Computed values

Crystal & Symmetry & Case & Method & Result & lab value \\
\hline
Nb1 Rb1 Se3 & Amm2 & - & SevenNet-l3i5 (machine-learned potential) & V/N 28.6 Å³/atom & - \\
Hf2 S8 Ti1 Zr1 & C222 & uniaxial [001] strain of +2% & PBE & strain energy per atom 2.313 meV atom⁻¹; uniaxial stress (+ tensile, − compressive) 1.619 GPa & - \\
K2 Nb1 O6 Ta1 & P4/mmm & uniaxial [001] strain of -2.4% & PBE & computed band gap 1.59 eV & unstrained KTa0.5Nb0.5O3 (alloy): band gap = 3.6 eV \\
Ce1 F6 Tl3 & Fm$\bar{3}$m & - & r²SCAN & density of states within about 0.2 eV of the Fermi energy 0.393 states/eV per atom; spin polarization near E$_F$ 67.43 %; maximum site-projected spin moment 0.775 μB & - \\
PbZnSiS4 & R3m & at 6 GPa & r2SCAN+rVV10 & density of states within about 0.2 eV of the Fermi energy 0.262 states/eV per atom & - \\
ordered Mo$_{0.75}$W$_{0.25}$S$_2$ & Imm2 & (010)-plane biaxial strain: +1% & rev-vdW-DF2 & strain energy per atom 2.850 meV atom⁻¹; mean biaxial stress (tension positive) 2.677 GPa & - \\
Al2 Lu1 O6 Y1 & P2$_1$/c & - & SevenNet-l3i5 (machine-learned potential) & modulus of rigidity (Hill average) 61.63 GPa; polycrystalline Young's modulus (Hill) 160.2 GPa; polycrystalline Poisson's ratio ν (Hill average) 0.299; polycrystalline longitudinal sound velocity 6.185 km/s; isotropic aggregate V$_S$ 3.310 km/s; Debye temperature from elastic constants 477.9 K & - \\
Ag2 S1 & P4$_3$2$_1$2 & - & MACE-MPA-0 (machine-learned potential) & V/N 21.0 Å³/atom & Ag2 S1 (P21/c): volume = 18.95 Å³/atom (diffraction) \\